DFT results

* ordered NbReS3.5Te0.5 (Pm): HSE06+D3 lattice constant a 5.526 Å, lattice constant b 3.204 Å, lattice constant c 12.89 Å, density 6.625 g/cm³, mean distance to the nearest neighbour 2.407 Å, β of the conventional cell 90.23 °
* Sn2Rh3Ba (P6/mmm): DFT-r2SCAN lattice constant a 6.077 Å, lattice constant c 3.963 Å, density 8.954 g/cm³, mean distance to the nearest neighbour 2.790 Å, shortest distance from Ba to its first shell of neighbours 3.508 Å, longest distance from Ba to its first shell of neighbours 3.963 Å
* Hg2SeTe (I-42m): DFT-r2SCAN lattice constant a 6.397 Å, lattice constant c 25.41 Å, density 7.764 g/cm³, mean distance to the nearest neighbour 2.720 Å
* TaInP2O8 (C2/m): DFT-HSE06 lattice constant a 8.750 Å, lattice constant b 5.226 Å, lattice constant c 8.644 Å, density 4.081 g/cm³, mean distance to the nearest neighbour 1.667 Å, β of the conventional cell 89.60 °
* ICl3 (P-1), at 1.5 GPa: HSE06+D3 lattice constant a 5.337 Å, lattice constant b 5.645 Å, lattice constant c 8.185 Å, density 3.397 g/cm³, mean distance to the nearest neighbour 2.423 Å, shortest distance from I to its first shell of neighbours 2.332 Å [observed: ICl3 (P-1): a = 5.48 Å (X-ray diffraction, on the paper's own axes); ICl3 (P-1) at ambient pressure: density = 3.11 g/cm³ (298 K)]
* V (Im-3m), +0.75% uniaxial strain along [111]: DFT-r2SCAN lattice constant a 2.984 Å, density 6.368 g/cm³, mean distance to the nearest neighbour 2.578 Å, shortest distance from V to its first shell of neighbours 2.578 Å, longest distance from V to its first shell of neighbours 2.603 Å, mean transverse strain -0.344 % [observed: unstrained V (bcc, Im-3m): a = 3.04 Å, density = 6.11 g/cm³]
* InB3N2P2 (Pmm2), +1.5% biaxial strain in the (010) plane: r²SCAN+rVV10 lattice constant a 3.110 Å, lattice constant b 6.678 Å, lattice constant c 5.591 Å, density 3.392 g/cm³, mean distance to the nearest neighbour 1.735 Å, shortest distance from N to its first shell of neighbours 1.407 Å
* Rh2SrBa3O9 (P-3m1): DFT-r2SCAN lattice constant a 5.757 Å, lattice constant c 8.133 Å, density 6.042 g/cm³, mean distance to the nearest neighbour 2.136 Å, shortest distance from Ba to its first shell of neighbours 2.537 Å, longest distance from Ba to its first shell of neighbours 2.881 Å
* ordered CrSb0.25P1.75 (P1), at 20 GPa: DFT-r2SCAN lattice constant a 4.331 Å, lattice constant b 5.934 Å, lattice constant c 6.295 Å, density 6.175 g/cm³, mean distance to the nearest neighbour 2.266 Å, shortest distance from Sb to its first shell of neighbours 2.289 Å
* NbW2ZrC4 (C2/m): DFT-r2SCAN lattice constant a 10.43 Å, lattice constant b 3.149 Å, lattice constant c 5.528 Å, density 11.12 g/cm³, mean distance to the nearest neighbour 2.179 Å, β of the conventional cell 99.48 °
* MnLa2KO5 (Immm), spins parallel: DFT-PBEsol lattice constant a 3.884 Å, lattice constant b 6.122 Å, lattice constant c 11.33 Å, density 5.570 g/cm³, mean distance to the nearest neighbour 2.229 Å
* beta-SnSe (Cmcm), +3% biaxial strain in the (001) plane: r²SCAN+rVV10 lattice constant a 4.375 Å, lattice constant b 12.15 Å, lattice constant c 4.157 Å, density 5.945 g/cm³, mean distance to the nearest neighbour 2.706 Å, shortest distance from Se to its first shell of neighbours 2.706 Å [observed: unstrained SnSe (Pnma): density = 6.179 g/cm³ (273 K)]
* CrMgRbCl6 (P312), no spin: DFT-r2SCAN lattice constant a 6.260 Å, lattice constant c 7.379 Å, density 2.483 g/cm³, mean distance to the nearest neighbour 2.453 Å
* Ca2PdAu3In2 (P3m1), at 4 GPa: DFT-r2SCAN lattice constant a 4.634 Å, lattice constant c 8.957 Å, density 10.04 g/cm³, mean distance to the nearest neighbour 2.832 Å, shortest distance from Ca to its first shell of neighbours 2.952 Å, longest distance from Ca to its first shell of neighbours 3.480 Å
* AgCuCo6 (Pmm2): DFT-r2SCAN lattice constant a 4.115 Å, lattice constant b 5.186 Å, lattice constant c 4.402 Å, density 9.281 g/cm³, mean distance to the nearest neighbour 2.455 Å, shortest distance from Co to its first shell of neighbours 2.393 Å
* Pb2YNbO6 (C2/m), +0.8% biaxial strain in the (001) plane: DFT-HSE06 lattice constant a 10.07 Å, lattice constant b 5.891 Å, lattice constant c 5.938 Å, density 7.989 g/cm³, mean distance to the nearest neighbour 2.129 Å, shortest distance from Y to its first shell of neighbours 2.254 Å
* CdPbSTe (R3m), at 1 GPa: DFT-HSE06 lattice constant a 4.229 Å, lattice constant c 41.26 Å, density 7.471 g/cm³, mean distance to the nearest neighbour 2.932 Å, shortest distance from Cd to its first shell of neighbours 2.795 Å, longest distance from Cd to its first shell of neighbours 3.026 Å
* SnAl2MgO6 (P-3m1), at 6 GPa: HSE06+D3 lattice constant a 3.057 Å, lattice constant c 12.87 Å, density 4.670 g/cm³, mean distance to the nearest neighbour 1.858 Å, shortest distance from Mg to its first shell of neighbours 2.069 Å, longest distance from Mg to its first shell of neighbours 2.069 Å
* Nb3V (Cmcm), -2% uniaxial strain along [001]: DFT-r2SCAN lattice constant a 9.072 Å, lattice constant b 9.292 Å, lattice constant c 3.184 Å, density 8.158 g/cm³, mean distance to the nearest neighbour 2.746 Å, shortest distance from V to its first shell of neighbours 2.719 Å
* NaKPH (P3m1), +1.5% uniaxial strain along [11-20]: DFT-HSE06 lattice constant a 4.972 Å, lattice constant c 4.332 Å, density 1.667 g/cm³, mean distance to the nearest neighbour 2.176 Å, shortest distance from Na to its first shell of neighbours 2.870 Å, longest distance from Na to its first shell of neighbours 2.893 Å
* L10 GaMn (P4/mmm): DFT-PBEsol (remark: not the ground state) lattice constant a 2.779 Å, lattice constant c 3.302 Å, density 8.121 g/cm³, mean distance to the nearest neighbour 2.566 Å, shortest distance from Mn to its first shell of neighbours 2.566 Å, longest distance from Mn to its first shell of neighbours 2.779 Å
* Ga2Y6CN (P4/mmm): DFT-r2SCAN lattice constant a 4.795 Å, lattice constant c 9.593 Å, density 5.261 g/cm³, mean distance to the nearest neighbour 2.587 Å
* SnSi4C (Imm2), -2.4% biaxial strain in the (001) plane: DFT-r2SCAN lattice constant a 3.578 Å, lattice constant b 3.688 Å, lattice constant c 16.41 Å, density 3.728 g/cm³, mean distance to the nearest neighbour 2.195 Å, shortest distance from Si to its first shell of neighbours 2.029 Å
* VTiGe4 (F222), +1.6% biaxial strain in the (001) plane: DFT-r2SCAN lattice constant a 5.003 Å, lattice constant b 8.640 Å, lattice constant c 8.599 Å, density 6.957 g/cm³, mean distance to the nearest neighbour 2.588 Å, shortest distance from Ti to its first shell of neighbours 2.586 Å
* CdZnCsBO3Cl2 (R3), at 0.5 GPa: DFT-HSE06 lattice constant a 5.141 Å, lattice constant c 29.28 Å, density 3.273 g/cm³, mean distance to the nearest neighbour 1.976 Å, shortest distance from Cl to its first shell of neighbours 2.267 Å, longest distance from Cl to its first shell of neighbours 2.456 Å
* Mo3S2Te4 (P3m1), at 3 GPa: r²SCAN+D3(BJ) lattice constant a 3.360 Å, lattice constant c 20.18 Å, density 7.261 g/cm³, mean distance to the nearest neighbour 2.604 Å, shortest distance from Te to its first shell of neighbours 2.684 Å, longest distance from Te to its first shell of neighbours 2.685 Å
* BaYMn4P4 (P4/mmm), at 6 GPa: DFT-PBEsol lattice constant a 3.737 Å, lattice constant c 10.85 Å, density 6.247 g/cm³, mean distance to the nearest neighbour 2.385 Å, shortest distance from Ba to its first shell of neighbours 3.201 Å, longest distance from Ba to its first shell of neighbours 3.737 Å
* Hg3ZnSe4 (Amm2), +1% biaxial strain in the (100) plane: DFT-r2SCAN lattice constant a 4.225 Å, lattice constant b 8.658 Å, lattice constant c 12.29 Å, density 7.264 g/cm³, mean distance to the nearest neighbour 2.581 Å, shortest distance from Hg to its first shell of neighbours 2.654 Å
* Pt3Co3ReMn2V3 (P-1), -1.5% biaxial strain in the (100) plane: DFT-PBEsol (remark: doubtful) lattice constant a 5.168 Å, lattice constant b 5.146 Å, lattice constant c 6.277 Å, density 13.72 g/cm³, mean distance to the nearest neighbour 2.544 Å, shortest distance from Co to its first shell of neighbours 2.532 Å
* CoMn2NbO6 (P1): DFT-PBEsol lattice constant a 4.974 Å, lattice constant b 5.062 Å, lattice constant c 5.441 Å, density 5.692 g/cm³, mean distance to the nearest neighbour 1.925 Å
* Bi3SbS3 (P2_1/m), +2% biaxial strain in the (100) plane: DFT-r2SCAN lattice constant a 8.717 Å, lattice constant b 4.243 Å, lattice constant c 12.24 Å, density 6.208 g/cm³, mean distance to the nearest neighbour 2.709 Å, shortest distance from Sb to its first shell of neighbours 2.972 Å
* V2NbTiN4 (P4/mmm): DFT-r2SCAN lattice constant a 2.995 Å, lattice constant c 8.448 Å, density 6.546 g/cm³, mean distance to the nearest neighbour 2.082 Å, shortest distance from Ti to its first shell of neighbours 2.071 Å, longest distance from Ti to its first shell of neighbours 2.118 Å